Relaxed structures from a DFT study of interstitial Pt in Ge (Fd-3m); neutral

They can include metastable forms, forms that only their symmetry keeps from distorting, and reference structures, such as a clean host or a free molecule. Many lattices were held, and may come from another functional.

A supercell with the defect (64 Ge and 1 Pt atoms), relaxed in r2SCAN:
65
Lattice="0 0 11.3609 0 -11.3609 0 11.3609 0 0" pbc="T T T"
Ge 0.669 -10.612 0.669
Ge 3.576 -7.827 0.716
Ge 6.35 -4.933 0.671
Ge 9.247 -2.157 0.717
Ge 3.535 -2.114 0.711
Ge 6.391 -10.721 0.782
Ge 9.188 -7.766 0.838
Ge 0.783 -4.97 0.78
Ge 4.981 -9.243 2.141
Ge 7.74 -6.321 2.131
Ge 10.665 -3.561 2.141
Ge 4.954 -3.534 2.131
Ge 2.097 -0.677 2.094
Ge 10.642 -9.222 2.161
Ge 2.171 -6.429 2.169
Ge 7.851 -0.75 2.17
Ge 3.533 -10.653 3.531
Ge 6.381 -7.801 3.542
Ge 9.219 -4.96 3.54
Ge 0.714 -2.115 3.533
Ge 9.249 -10.658 3.576
Ge 0.717 -7.826 3.574
Ge 3.57 -4.972 3.569
Ge 6.392 -2.147 3.567
Ge 7.806 -9.217 4.946
Ge 10.635 -6.386 4.944
Ge 2.143 -9.242 4.978
Ge 4.991 -6.39 4.989
Ge 7.811 -3.567 4.987
Ge 2.132 -3.535 4.954
Ge 4.953 -0.71 4.952
Ge 10.666 -0.722 4.98
Ge 0.785 -10.721 6.389
Ge 6.351 -10.613 6.351
Ge 3.543 -7.8 6.38
Ge 9.242 -7.822 6.36
Ge 6.427 -5.004 6.425
Ge 0.671 -4.932 6.35
Ge 3.569 -2.148 6.39
Ge 9.221 -2.121 6.379
Ge 10.697 -9.277 7.682
Ge 2.132 -6.32 7.738
Ge 7.741 -0.712 7.74
Ge 4.946 -9.217 7.806
Ge 4.99 -3.568 7.81
Ge 10.636 -3.527 7.805
Ge 2.172 -0.75 7.849
Ge 7.853 -6.433 7.851
Ge 9.187 -10.78 9.187
Ge 3.577 -10.658 9.248
Ge 0.84 -7.767 9.186
Ge 6.361 -7.822 9.24
Ge 3.542 -4.96 9.217
Ge 9.242 -4.941 9.241
Ge 0.717 -2.156 9.246
Ge 6.382 -2.122 9.22
Pt 9.944 -8.523 9.94
Ge 2.162 -9.223 10.642
Ge 4.946 -6.387 10.634
Ge 7.805 -3.528 10.637
Ge 10.641 -0.744 10.641
Ge 7.685 -9.276 10.696
Ge 10.696 -6.264 10.696
Ge 2.143 -3.56 10.662
Ge 4.982 -0.722 10.663

A supercell with the defect (216 Ge and 1 Pt atoms), relaxed in r2SCAN:
217
Lattice="0 0 17.0413 0 -17.0413 0 17.0413 0 0" pbc="T T T"
Ge 0.68 -16.301 0.678
Ge 6.398 -16.337 0.715
Ge 3.576 -13.5 0.719
Ge 9.23 -13.494 0.711
Ge 6.392 -10.651 0.708
Ge 12.042 -10.622 0.685
Ge 3.561 -7.805 0.712
Ge 9.22 -7.8 0.708
Ge 14.915 -7.81 0.711
Ge 0.716 -4.978 0.715
Ge 6.385 -4.965 0.712
Ge 12.071 -4.972 0.708
Ge 14.92 -2.156 0.719
Ge 3.544 -2.124 0.712
Ge 9.225 -2.141 0.712
Ge 12.05 -16.394 0.772
Ge 14.872 -13.452 0.842
Ge 0.773 -10.63 0.772
Ge 4.983 -14.916 2.142
Ge 10.641 -14.914 2.144
Ge 7.809 -12.072 2.132
Ge 4.973 -9.231 2.133
Ge 10.636 -9.216 2.131
Ge 16.334 -9.221 2.144
Ge 2.135 -6.392 2.136
Ge 7.802 -6.382 2.133
Ge 13.492 -6.389 2.132
Ge 10.651 -3.553 2.133
Ge 16.336 -3.563 2.142
Ge 4.963 -3.543 2.132
Ge 2.107 -0.687 2.109
Ge 7.813 -0.715 2.136
Ge 16.326 -14.906 2.169
Ge 2.159 -12.095 2.16
Ge 13.428 -12.008 2.153
Ge 13.515 -0.739 2.16
Ge 3.544 -16.335 3.543
Ge 9.228 -10.65 3.548
Ge 12.07 -7.808 3.548
Ge 0.713 -2.124 3.543
Ge 9.225 -16.335 3.56
Ge 14.92 -16.341 3.575
Ge 0.72 -13.5 3.575
Ge 6.397 -13.493 3.557
Ge 12.058 -13.488 3.558
Ge 3.565 -10.652 3.564
Ge 14.908 -10.638 3.558
Ge 0.714 -7.805 3.56
Ge 6.391 -7.81 3.551
Ge 3.552 -4.969 3.551
Ge 9.23 -4.971 3.551
Ge 14.913 -4.977 3.557
Ge 6.389 -2.132 3.551
Ge 12.072 -2.145 3.564
Ge 2.141 -14.916 4.985
Ge 7.808 -14.912 4.978
Ge 13.488 -14.908 4.973
Ge 4.981 -12.071 4.982
Ge 10.64 -12.067 4.977
Ge 16.328 -12.068 4.973
Ge 2.131 -9.231 4.974
Ge 7.81 -9.229 4.972
Ge 13.487 -9.22 4.977
Ge 4.97 -6.389 4.971
Ge 10.649 -6.39 4.972
Ge 16.332 -6.388 4.978
Ge 13.492 -3.561 4.982
Ge 2.131 -3.543 4.965
Ge 7.809 -3.55 4.971
Ge 4.963 -0.711 4.965
Ge 10.651 -0.711 4.974
Ge 16.336 -0.721 4.985
Ge 0.716 -16.337 6.397
Ge 6.385 -16.334 6.383
Ge 12.071 -16.331 6.391
Ge 3.558 -13.493 6.396
Ge 9.225 -13.49 6.392
Ge 14.91 -13.49 6.391
Ge 0.709 -10.651 6.391
Ge 6.399 -10.65 6.397
Ge 12.066 -10.646 6.387
Ge 3.552 -7.81 6.39
Ge 9.231 -7.811 6.391
Ge 14.91 -7.805 6.392
Ge 0.713 -4.965 6.383
Ge 6.391 -4.971 6.39
Ge 12.07 -4.979 6.397
Ge 3.552 -2.132 6.388
Ge 9.23 -2.132 6.39
Ge 14.913 -2.138 6.396
Ge 4.976 -14.912 7.809
Ge 10.643 -14.91 7.805
Ge 16.332 -14.912 7.81
Ge 2.13 -12.072 7.81
Ge 7.816 -12.068 7.818
Ge 13.485 -12.065 7.804
Ge 4.971 -9.229 7.811
Ge 10.649 -9.229 7.813
Ge 16.33 -9.223 7.805
Ge 2.131 -6.382 7.804
Ge 7.81 -6.39 7.811
Ge 13.488 -6.396 7.818
Ge 10.649 -3.551 7.811
Ge 16.332 -3.556 7.809
Ge 4.97 -3.55 7.81
Ge 2.135 -0.715 7.814
Ge 7.802 -0.711 7.804
Ge 13.492 -0.71 7.81
Ge 3.561 -16.335 9.224
Ge 9.22 -16.331 9.219
Ge 14.915 -16.334 9.228
Ge 0.713 -13.494 9.228
Ge 6.393 -13.49 9.223
Ge 12.06 -13.486 9.216
Ge 9.238 -10.65 9.236
Ge 3.55 -10.65 9.227
Ge 14.906 -10.64 9.216
Ge 0.709 -7.8 9.219
Ge 6.392 -7.811 9.23
Ge 12.07 -7.818 9.236
Ge 3.552 -4.971 9.229
Ge 9.231 -4.972 9.23
Ge 14.91 -4.973 9.223
Ge 0.714 -2.141 9.224
Ge 6.391 -2.132 9.229
Ge 12.07 -2.13 9.227
Ge 2.143 -14.914 10.643
Ge 7.804 -14.91 10.644
Ge 13.481 -14.903 10.626
Ge 4.976 -12.067 10.641
Ge 16.323 -12.061 10.626
Ge 2.129 -9.216 10.637
Ge 16.33 -6.384 10.644
Ge 13.487 -3.556 10.641
Ge 10.636 -0.709 10.637
Ge 16.334 -0.723 10.643
Ge 10.657 -12.068 10.658
Ge 7.812 -9.229 10.65
Ge 13.488 -9.237 10.658
Ge 4.971 -6.39 10.65
Ge 10.649 -6.392 10.65
Ge 2.131 -3.553 10.653
Ge 7.81 -3.551 10.65
Ge 4.973 -0.711 10.653
Ge 0.773 -16.394 12.048
Ge 12.042 -16.307 12.041
Ge 14.916 -13.496 12.032
Ge 0.686 -10.622 12.041
Ge 6.392 -16.331 12.069
Ge 3.56 -13.488 12.057
Ge 9.218 -13.486 12.059
Ge 12.094 -10.674 12.092
Ge 6.389 -10.646 12.065
Ge 3.55 -7.808 12.068
Ge 9.238 -7.818 12.069
Ge 14.906 -7.798 12.059
Ge 0.709 -4.972 12.069
Ge 6.399 -4.979 12.068
Ge 12.066 -4.968 12.065
Ge 3.565 -2.145 12.071
Ge 9.228 -2.13 12.068
Ge 14.908 -2.14 12.057
Ge 16.37 -14.95 13.359
Ge 2.151 -12.008 13.43
Ge 13.428 -0.731 13.43
Ge 4.971 -14.908 13.49
Ge 10.625 -14.903 13.483
Ge 7.803 -12.065 13.486
Ge 13.521 -12.101 13.523
Ge 4.976 -9.22 13.489
Ge 10.657 -9.237 13.489
Ge 16.323 -9.205 13.483
Ge 2.13 -6.389 13.493
Ge 7.816 -6.396 13.489
Ge 13.485 -6.383 13.486
Ge 4.981 -3.561 13.493
Ge 10.64 -3.556 13.489
Ge 16.328 -3.551 13.49
Ge 2.159 -0.739 13.516
Ge 7.809 -0.71 13.493
Ge 14.872 -16.464 14.871
Ge 3.576 -16.341 14.918
Ge 9.23 -16.334 14.913
Ge 0.843 -13.452 14.871
Ge 6.393 -13.49 14.909
Ge 12.034 -13.496 14.915
Ge 3.56 -10.638 14.907
Ge 9.218 -10.64 14.905
Ge 14.916 -10.614 14.915
Ge 0.713 -7.81 14.913
Ge 6.393 -7.805 14.909
Ge 12.06 -7.798 14.905
Ge 3.558 -4.977 14.911
Ge 9.225 -4.973 14.909
Ge 14.91 -4.972 14.909
Ge 0.72 -2.156 14.918
Ge 6.397 -2.138 14.911
Ge 12.058 -2.14 14.907
Pt 15.621 -14.201 15.621
Ge 2.167 -14.906 16.328
Ge 7.808 -14.912 16.333
Ge 4.971 -12.068 16.329
Ge 10.625 -12.061 16.324
Ge 2.143 -9.221 16.335
Ge 7.804 -9.223 16.331
Ge 13.481 -9.205 16.324
Ge 4.976 -6.388 16.333
Ge 10.643 -6.384 16.331
Ge 16.332 -6.388 16.333
Ge 2.141 -3.563 16.338
Ge 7.808 -3.556 16.333
Ge 13.488 -3.551 16.329
Ge 4.983 -0.721 16.338
Ge 10.641 -0.723 16.335
Ge 16.326 -0.747 16.328
Ge 13.358 -14.95 16.372
Ge 16.37 -11.938 16.372

A supercell with the defect (64 Ge and 1 Pt atoms), relaxed in HSE06 with r2SCAN's correction to the forces for the k-mesh:
65
Lattice="0 0 11.3504 0 -11.3504 0 11.3504 0 0" pbc="T T T"
Ge 0.671 -10.604 0.668
Ge 3.574 -7.822 0.715
Ge 6.349 -4.932 0.673
Ge 9.241 -2.156 0.717
Ge 3.534 -2.115 0.712
Ge 6.386 -10.716 0.782
Ge 9.179 -7.761 0.838
Ge 0.785 -4.967 0.781
Ge 4.976 -9.235 2.142
Ge 7.733 -6.316 2.136
Ge 10.654 -3.558 2.142
Ge 4.951 -3.532 2.132
Ge 2.095 -0.678 2.096
Ge 10.632 -9.214 2.16
Ge 2.17 -6.424 2.171
Ge 7.844 -0.75 2.171
Ge 3.533 -10.646 3.53
Ge 6.377 -7.797 3.542
Ge 9.215 -4.959 3.54
Ge 0.715 -2.116 3.531
Ge 9.241 -10.65 3.573
Ge 0.718 -7.822 3.571
Ge 3.569 -4.97 3.567
Ge 6.389 -2.149 3.565
Ge 7.801 -9.21 4.947
Ge 10.627 -6.383 4.945
Ge 2.142 -9.234 4.976
Ge 4.986 -6.386 4.988
Ge 7.805 -3.566 4.987
Ge 2.131 -3.533 4.952
Ge 4.95 -0.712 4.951
Ge 10.655 -0.723 4.977
Ge 6.349 -10.608 6.347
Ge 0.675 -4.932 6.346
Ge 0.786 -10.717 6.381
Ge 3.543 -7.797 6.376
Ge 9.237 -7.819 6.358
Ge 6.425 -5.004 6.422
Ge 3.569 -2.15 6.386
Ge 9.216 -2.124 6.376
Ge 10.691 -9.273 7.679
Ge 2.133 -6.316 7.735
Ge 7.734 -0.715 7.736
Ge 4.945 -9.21 7.802
Ge 7.848 -6.429 7.849
Ge 4.986 -3.566 7.805
Ge 10.629 -3.527 7.802
Ge 2.171 -0.75 7.844
Ge 9.18 -10.771 9.176
Ge 3.575 -10.65 9.24
Ge 0.84 -7.762 9.176
Ge 6.361 -7.819 9.235
Ge 3.543 -4.959 9.212
Ge 9.238 -4.941 9.237
Ge 0.719 -2.156 9.238
Ge 6.378 -2.124 9.214
Pt 9.938 -8.517 9.933
Ge 2.159 -9.213 10.633
Ge 4.944 -6.383 10.628
Ge 7.8 -3.527 10.631
Ge 10.632 -0.741 10.632
Ge 7.681 -9.27 10.692
Ge 10.689 -6.262 10.692
Ge 2.142 -3.558 10.655
Ge 4.977 -0.723 10.656

A supercell with the defect (64 Ge and 1 Pt atoms), relaxed in PBEsol with r2SCAN's correction to the forces for the k-mesh:
65
Lattice="0 0 11.4023 0 -11.4023 0 11.4023 0 0" pbc="T T T"
Ge 0.662 -10.639 0.658
Ge 3.594 -7.86 0.715
Ge 6.369 -4.946 0.665
Ge 9.285 -2.169 0.716
Ge 3.546 -2.121 0.719
Ge 6.423 -10.776 0.798
Ge 9.22 -7.794 0.842
Ge 0.8 -4.998 0.797
Ge 5.001 -9.279 2.15
Ge 7.76 -6.335 2.135
Ge 10.704 -3.577 2.148
Ge 4.971 -3.546 2.143
Ge 2.093 -0.668 2.094
Ge 10.678 -9.253 2.171
Ge 2.192 -6.463 2.192
Ge 7.889 -0.765 2.192
Ge 3.543 -10.694 3.539
Ge 0.717 -2.119 3.538
Ge 9.288 -10.699 3.595
Ge 0.723 -7.862 3.594
Ge 6.406 -7.828 3.552
Ge 3.592 -4.993 3.591
Ge 9.252 -4.98 3.551
Ge 6.419 -2.166 3.589
Ge 2.152 -9.281 5.006
Ge 7.834 -9.248 4.963
Ge 5.015 -6.415 5.019
Ge 10.67 -6.411 4.962
Ge 7.841 -3.588 5.018
Ge 2.138 -3.542 4.967
Ge 4.966 -0.715 4.966
Ge 10.708 -0.727 5.005
Ge 0.8 -10.776 6.421
Ge 6.367 -10.649 6.364
Ge 9.283 -7.859 6.386
Ge 3.557 -7.831 6.408
Ge 0.669 -4.945 6.364
Ge 3.587 -2.163 6.412
Ge 9.257 -2.131 6.408
Ge 6.467 -5.04 6.463
Ge 10.743 -9.318 7.715
Ge 4.965 -9.251 7.841
Ge 2.135 -6.334 7.759
Ge 5.014 -3.586 7.837
Ge 10.676 -3.54 7.841
Ge 7.76 -0.709 7.76
Ge 7.898 -6.472 7.9
Ge 2.19 -0.764 7.891
Ge 9.218 -10.816 9.212
Ge 0.84 -7.793 9.212
Ge 3.555 -4.98 9.248
Ge 6.406 -2.129 9.25
Ge 3.595 -10.699 9.289
Ge 6.393 -7.863 9.284
Ge 9.286 -4.967 9.285
Ge 0.722 -2.17 9.287
Pt 9.979 -8.552 9.977
Ge 7.719 -9.317 10.749
Ge 2.166 -9.249 10.675
Ge 4.963 -6.412 10.669
Ge 10.743 -6.293 10.748
Ge 2.153 -3.578 10.709
Ge 7.835 -3.538 10.672
Ge 5.003 -0.727 10.71
Ge 10.674 -0.741 10.675
